Computed values

Crystal & Space group & System & Method & Remark & Result & observed \\
\hline
Y2Pt3PdSi2 & P3m1 & - & PET-OMAD-S (machine-learned potential) & - & VRH shear modulus G 52.61 GPa; Young's modulus (Voigt–Reuss–Hill average) 140.0 GPa; elastic stiffness c11 233.0 GPa; elastic stiffness c12 142.6 GPa; elastic stiffness c13 89.09 GPa; elastic stiffness c33 168.8 GPa & - \\
chalcopyrite ZnGeP2 & I-42d & +3.38% shear strain between [100] and [001] & LDA & - & theoretical VBM–CBM gap 0.81 eV & unstrained ZnGeP2 (chalcopyrite, I-42d): band gap 2.2 eV (298 K) \\
Ga₄TeSeS₂ & Cm & (100)-plane biaxial strain: -1% & PET-OMAD-S+D3(BJ) (machine-learned potential) & - & volume 22.9 A^3/atom & - \\
LaCoAs & I41md & - & SevenNet-l3i5 (machine-learned potential) & - & volume 20.7 A^3/atom & - \\
WPt₅ & P-62m & - & CHGNet 0.3.0 (machine-learned potential) & - & frequency of the lowest Γ-point optical mode (negative values denote imaginary frequencies) 63.85 cm⁻¹ & - \\
Nb₃MoRu₂ & Cmmm & (001)-plane biaxial strain: +1.5% & PET-MAD-S 1.6 (machine-learned potential) & - & strain energy E_s 8.699 meV/atom; mean in-plane normal stress in the tension-positive convention 5.709 GPa & - \\
CdBeSSe & Cm & - & r²SCAN & - & average distance from the Be site to its 4 nearest neighbors 2.238 Å & - \\
KRhO2 & P-3m1 & - & GGA-PBEsol & - & frequency of the lowest Γ-point optical mode (negative values denote imaginary frequencies) 97.62 cm⁻¹; direction-averaged optical dielectric constant 6.458; polarization-averaged long-wavelength refractive index 2.541 & - \\
Ta₂S₅ & C2/c & - & GGA-PBEsol & - & transverse elastic wave velocity in the polycrystal 2.334 km s⁻¹; elastic-constant Debye temperature T_D 280.8 K & - \\
TiNb2 & Cmmm & - & LDA (VWN) & - & theoretical VBM–CBM gap 0.00 eV & - \\
W2TiSi2C5 & P3m1 & - & GGA-PBEsol & without LO-TO splitting & highest-frequency Γ mode without LO–TO splitting 793 cm⁻¹ & - \\
ScCuSnS₃ & Cmc2₁ & - & r²SCAN & - & theoretical VBM–CBM gap 1.30 eV & - \\
Ge2SiC & P-4m2 & at 3 GPa & r²SCAN & - & electronic DOS in a window of about ±0.2 eV centered on the Fermi energy 0.040 states/eV per atom & - \\
RbBaAs & P4/nmm & - & PET-OMat-S+D3(BJ) (machine-learned potential) & - & VRH shear modulus G 7.15 GPa; Young's modulus (Voigt–Reuss–Hill average) 18.93 GPa; elastic stiffness c11 26.98 GPa; elastic stiffness c12 18.76 GPa; elastic stiffness c13 8.85 GPa; elastic stiffness c33 33.78 GPa & - \\
PdSi & P2₁3 & - & PET-OMAD-S (machine-learned potential) & - & E_form -0.49 eV/atom & PdSi (Pnma): formation enthalpy -0.28 eV/atom \\
Ag₂In₂Zr₂Te₅Se & Pm & - & PET-MAD-S 1.6 (machine-learned potential) & - & transverse elastic wave velocity in the polycrystal 1.422 km s⁻¹; elastic-constant Debye temperature T_D 153.7 K & - \\
chalcopyrite CuGaSe₂ & - & ε_[100] = -1.6%, uniaxial & r²SCAN+D3(BJ)-ATM & - & volume 21.5 A^3/atom & unstrained CuGaSe2 (I-42d): volume 21.76 Å³/atom (293 K, diffraction) \\
WPt₃Zn₂ & P4/mmm & - & r²SCAN & - & electronic DOS in a window of about ±0.2 eV centered on the Fermi energy 0.390 states/eV per atom & - \\
In3AlAsSb3 & P3m1 & - & r²SCAN & - & E_form -0.26 eV/atom & - \\
ZnHgTi₂O₆ & R3 & ε_[0001] = +2.4%, uniaxial & r²SCAN & - & strain averaged over the two transverse directions -0.482 % & - \\
InGa₄P₂Sb₃ & I-4m2 & - & MACE-MPA-0 (machine-learned potential) & - & volume 27.2 A^3/atom & - \\
Ca₂MgS₃ & Immm & - & MACE-MPA-0 (machine-learned potential) & - & B_0 60 GPa & - \\
YLuO₃ & Pnma & (001)-plane biaxial strain: +3% & GGA-PBEsol & - & frequency of the lowest Γ-point optical mode (negative values denote imaginary frequencies) 56.74 cm⁻¹; direction-averaged optical dielectric constant 4.518; polarization-averaged long-wavelength refractive index 2.126 & - \\
HfPtNiCu & Pmmm & - & HSE03 & - & theoretical VBM–CBM gap 0.00 eV & - \\